DFT results

At the GGA-PBEsol level, Ca/Ta co-substituted GaN in the layered hexagonal phase, kept flat, with cation-site fractions of 4.17% and 2.08%, respectively (σ = 0, single SQS configuration, Ga45Ca2TaN48) (remark: not checked against measurements) shows an a of 3.345 Å and a unit-cell edge c of 4.693 Å. At the r²SCAN level, the La-Ti-Bi compound La3TiBi5 in No. 193 (remark: without dispersion, so weakly bound layers or chains may lie too far apart) shows a lattice constant a of 9.799 Å and a unit-cell edge length c of 6.518 Å. Experimentally, La3TiBi5 (P63/mcm) has a = 9.699, c = 6.464 Å (293 K, X-ray powder diffraction). At the DFT-LDA level, rs-AlN with 4.17 cation% Mg and 4.17 cation% Si (σ = 0, single SQS configuration, Al44Mg2Si2N48) (remark: not checked against measurements) shows an a of 4.015 Å. At the r²SCAN level, delafossite PtCoO2 shows an a_hex of 2.822 Å and a lattice parameter c (hexagonal setting) of 17.788 Å. At the GGA-PBEsol level, Ca/Si co-substituted wurtzite AlN with cation-site fractions of 16.7% Ca and 16.7% Si (σ = 0, single SQS configuration, Al32Ca8Si8N48) (remark: not checked against measurements) shows an a of 3.187 Å and a unit-cell edge c of 5.080 Å. According to r²SCAN, ScNi4As2 in P42/mnm has a lattice constant a of 7.049 Å and a unit-cell edge length c of 3.707 Å. At the DFT-LDA level, layered hexagonal (held flat) Al0.75Sc0.25N with Mg on 12.5% of the cation sites and compensating vacancies on 4.17% of the N sites (stress-free, one quasi-random Al30Sc12Mg6N46 cell) (remark: not checked against measurements) shows an a of 3.412 Å and a unit-cell edge c of 4.225 Å. At the HSE level, Hf0.5Zr0.5O2 in the polar orthorhombic Pca2_1 structure with Ga replacing 6.25% and Sc replacing 6.25% of the cations, charge-balanced by vacancies on 3.12% of the O sites (σ = 0, single SQS configuration, Hf14Zr14Ga2Sc2O62) (remark: not checked against measurements; the polar phase is strongly distorted; a more distorted form of the stress-free polar phase is lower) shows an a of 5.255 Å, a b-axis lattice parameter of 5.043 Å and a unit-cell edge c of 5.072 Å. According to GGA-PBEsol, rock salt Al0.67Sc0.33N with Ca on 4.17% of the cation sites and O on 4.17% of the anion sites (stress-free, one quasi-random Al30Sc16Ca2N46O2 cell) (remark: not checked against measurements) has an a of 4.247 Å. At the r²SCAN+rVV10 level, polar orthorhombic (Pca21) ZrO2 with Co on 9.38% of the cation sites and compensating vacancies on 4.69% of the O sites (stress-free, one quasi-random Zr29Co3O61 cell) (remark: not checked against measurements) shows an a of 5.236 Å, a b-axis lattice parameter of 5.051 Å and a unit-cell edge c of 5.106 Å. At the r²SCAN+rVV10 level, zinc blende GaN with Hf on 18.8% of the cation sites and compensating vacancies on 6.25% of the cation sites (stress-free, one quasi-random Ga36Hf9N48 cell) (remark: not checked against measurements) shows an a of 4.564 Å. According to r²SCAN+rVV10, wurtzite AlN with oxygen substituted on 6.25% of anion sites and a compensating cation-vacancy concentration of 2.08% of cation sites ((0001) film, ε_biaxial = +2%, Al47N45O3 per cell) (remark: not checked against measurements) has an a of 3.166 Å and a unit-cell edge c of 4.901 Å. According to HSE, polar orthorhombic (Pca21) HfO2 with Ca on 6.25% of the cation sites and Mo on 6.25% of the cation sites (σ = 0, single SQS configuration, Hf28Ca2Mo2O64) (remark: not checked against measurements) has an a of 5.263 Å, a b-axis lattice parameter of 5.044 Å and a unit-cell edge c of 5.075 Å. According to GGA-PBEsol, polar orthorhombic (Pca21) Hf0.5Zr0.5O2 with Sc on 12.5% of the cation sites and compensating vacancies on 3.12% of the O sites ((001) film at -2% biaxial strain, one quasi-random Hf14Zr14Sc4O62 cell) (remark: not checked against measurements; the polar phase is strongly distorted) has an a of 5.105 Å, a b-axis lattice parameter of 4.937 Å and a unit-cell edge c of 5.136 Å. According to r²SCAN, zinc blende GaN with Sc on 16.7% of the cation sites (stress-free, one quasi-random Ga40Sc8N48 cell) has an a of 4.562 Å. At the r²SCAN+rVV10 level, layered hexagonal (held flat) GaN with B on 12.5% of the cation sites (stress-free, one quasi-random Ga42B6N48 cell) (remark: not checked against measurements) shows an a of 3.163 Å and a unit-cell edge c of 5.062 Å. According to RPBE, L12 Cu3Pd has a lattice constant a of 3.7612 Å. Experiment gives it a = 3.662 Å (α', ordered Cu3Au type). According to r²SCAN+rVV10, polar orthorhombic (Pca21) ZrO2 with Sr on 3.12% of the cation sites and compensating vacancies on 1.56% of the O sites ((001) film at -1% biaxial strain, one quasi-random Zr31SrO63 cell) (remark: not checked against measurements) has an a of 5.229 Å, a b-axis lattice parameter of 5.015 Å and a unit-cell edge c of 5.140 Å. At the GGA-PBEsol level, polar orthorhombic (Pca21) Hf0.5Zr0.5O2 with Ga on 12.5% of the cation sites and Nb on 12.5% of the cation sites (σ = 0, single SQS configuration, Hf12Zr12Ga4Nb4O64) (remark: not checked against measurements) shows an a of 5.264 Å, a b-axis lattice parameter of 4.978 Å and a unit-cell edge c of 5.021 Å. At the r²SCAN level, MgCo6Ge6 (magnesium cobalt germanide) in No. 191 shows a lattice constant a of 5.015 Å and a unit-cell edge length c of 7.621 Å. Experiment gives it a = 5.071, c = 7.745 Å (diffraction). According to r²SCAN+rVV10, the 180° domain wall on (10-10) in wurtzite Zn0.917Be0.083O (the zigzag inversion boundary IDB*, one random arrangement of 216 sites) has a single-domain lattice parameter a of 3.175 Å and a c-axis length of the single-domain crystal of 5.132 Å. At the GGA-PBEsol level, rs-AlN with 4.17 cation% Zn and 4.17 cation% Hf (σ = 0, single SQS configuration, Al44Zn2Hf2N48) (remark: not checked against measurements) shows an a of 4.088 Å. At the DFT-LDA level, Ca+Si co-substituted AlN in the zinc blende structure (cation site fractions: Ca 25%, Si 25%) (σ = 0, single SQS configuration, Al24Ca12Si12N48) (remark: not checked against measurements) shows an a of 4.487 Å. According to RPBE, alpha-YAl3 has a lattice constant a of 6.3497 Å and a unit-cell edge length c of 4.6342 Å. In experiments on it, a = 6.276, c = 4.582 Å.